Formula	Symmetry	Case	experiment	Theory	Calculated electronic band gap [eV]
3C-SiC	F-43m	at 5 GPa	SiC (3C, F-43m) at ambient pressure: band gap 2.42 eV (indirect, cryogenic temperature)	GFN1-xTB (tight binding)	1.9
GaBNP	P3m1	+3.6% biaxial strain in the (0001) plane, other dimensions held	-	GW (G0W0@PBE)	1.2
ZrTiNi2Sn2	P-4m2	-	-	PBE0	1.4
CsCl-type RbI	Pm-3m	-	RbI (rocksalt, Fm-3m): band gap 6.1 eV	DFT-PBE	3.3